According to r²SCAN, CuAu-I-type GaAs<sub>0.5</sub>Sb<sub>0.5</sub> has a mean atomic volume of 26 Å³ per atom.

According to MACE-MPA-0 (machine-learned potential), Ge-II has a mean atomic volume of 20 Å³ per atom. Experiment gives Ge (Fd-3m) a volume of 22.64 Å³/atom (298 K, diffraction).

At the PBEsol level, Cu<sub>2</sub>CoMnO<sub>4</sub> [I-4m2, no. 119] shows a mean atomic volume of 9 Å³ per atom.

According to LAK, Li<sub>4</sub>ZrTiSi<sub>2</sub>O<sub>10</sub> [P4mm, no. 99] (under biaxial strain of +2.4% in the (001) plane) has a mean atomic volume of 11 Å³ per atom.

According to PET-OMat-S (machine-learned potential), NiAs-type MnSe has a mean atomic volume of 19 Å³ per atom. In experiments on MnSe (P63mc), the volume is 24.70 Å³/atom (diffraction).

According to PET-OMat-S (machine-learned potential), NdTaO<sub>4</sub> [P2/c, no. 13] (under biaxial strain of -2% in the (010) plane) has a mean atomic volume of 13 Å³ per atom. In experiments on unstrained NdTaO4 (C2/c), the volume is 13.12 Å³/atom (diffraction).

At the LDA level, ordered Ge<sub>0.625</sub>Si<sub>0.375</sub> [P3m1, no. 156] ([11-20] axis strained uniaxially by -2.4%) shows a mean atomic volume of 21 Å³ per atom.

According to SevenNet-l3i5 (machine-learned potential), Cr2SiO4 [Fddd] (+1.5% uniaxial strain along [001]) has a mean atomic volume of 12 Å³ per atom. Experiment gives unstrained Cr2SiO4 (Fddd) a volume of 10.89 Å³/atom (diffraction).

At the rev-vdW-DF2 level, SnGeS2 [P4/nmm] shows a mean atomic volume of 24 Å³ per atom.

According to PBE, Mn2FeZnC [P4/mmm] (-0.8% uniaxial strain along [001]) has a mean atomic volume of 11 Å³ per atom.

According to r²SCAN, Ta<sub>3</sub>Ir<sub>2</sub>Co<sub>6</sub>Al [Cm, no. 8] has a mean atomic volume of 13 Å³ per atom.

At the PBE level, ordered In0.25Ga0.25Al0.5Sb [P1, no. 1] (P1 site ordering, fraction of unlike pairs = 50%) shows a mean atomic volume of 32 Å³ per atom.